Task: estimate the HSEsol result for the (110) surface of Sc<sub>5</sub>AuAl<sub>4</sub> (space group #123) (9.5 Å thick).
Answer: work function 3.65 eV

Q: What does rMS-RPBEl give for ordered Cs<sub>0.5</sub>Rb<sub>0.5</sub>Na<sub>2</sub>As<sub>0.75</sub>P<sub>0.25</sub> (space group #42)?
A: The mean electron mass is 0.15 electron masses.

Task: estimate the DFT-HSE06 result for the (001) surface of V<sub>3</sub>WCr (space group #12) (11.7 Å thick).
Answer: work function 3.70 eV

Q: What does vdW-DF3-opt1 give for the (100) surface of BaSF (space group C2/m) (11.7 Å film)?
A: The ionization potential is 3.46 eV.

Task: estimate the DFT-r2SCAN result for a neutral Cd-on-Zn antisite (site 1 of 3) in ordered Cd<sub>0.625</sub>Zn<sub>0.375</sub>Se (space group #8) (32-atom supercell, referenced to the pure elements).
Answer: defect formation energy 0.03 eV

Q: What does HSEsol give for the (10-10) surface of In<sub>3</sub>P<sub>2</sub>As (space group #186) (10.9 Å thick)?
A: The electron affinity is 3.99 eV.

Q: What does HSE06+D3(BJ) give for I substituting for Te in VPt2Se4Te2 (space group C2/m) (1 in 6) (remark: doubtful: it includes the strain energy of another functional's geometry)?
A: The substitution energy is -0.07 eV.

Q: What does DFT-HSE06 give for a neutral vacant Au site (12-fold site) in Au<sub>6</sub>Cu (space group #123) (Cu-rich limit, 28-atom supercell) (remark: doubtful: it includes the strain energy of another functional's geometry)?
A: The defect formation energy is 0.56 eV.

Task: estimate the DFT-r2SCAN result for the (110) surface of Nb<sub>3</sub>Cu<sub>2</sub> (space group #139) (4.6 Å thick).
Answer: density of states within about 0.2 eV of the Fermi level 0.995 states/eV per atom

Task: estimate the DFT-PBEsol result for Cs2Tl3Cl5 (space group C2/m).
Answer: bulk modulus 16 GPa

Q: What does DFT-HSE06 give for the (0001) surface of Nb<sub>3</sub>C<sub>2</sub> (space group #167) (12.5 Å thick)?
A: The computed band gap is 0.00 eV.

Task: estimate the DFT-r2SCAN result for substitutional Ge on the Sn site in D019 Ti<sub>3</sub>Sn (sublattice concentration 1/6).
Answer: substitution energy -0.30 eV

Q: What does PBEsol+D3(BJ) give for a neutral Mg vacancy in RbKMgH4 (space group I4mm) (63-atom cell)?
A: The net spin moment of the cell is 1.992 μB and the largest spin moment on one atom is 0.066 μB.

Task: estimate the DFT-HSE06 result for KCO<sub>2</sub>H (space group #63).
Answer: energy of formation -1.34 eV per atom
As measured, it has a formation enthalpy of -679.7 kJ/mol (298.15 K, critically evaluated thermochemical data).

Task: estimate the DFT (LDA) result for the (110) surface of ScNiCu (space group #107) (11.3 Å thick).
Answer: density of states within about 0.2 eV of the Fermi level 0.703 states/eV per atom

Q: What does DFT-r2SCAN give for a neutral Ni-on-Sb antisite (5-fold site) in Ni<sub>3</sub>Sn<sub>2</sub>Sb<sub>2</sub> (space group #1) (35-atom supercell)?
A: The density of states within about 0.4 eV of the Fermi level is 0.454 states/eV per atom.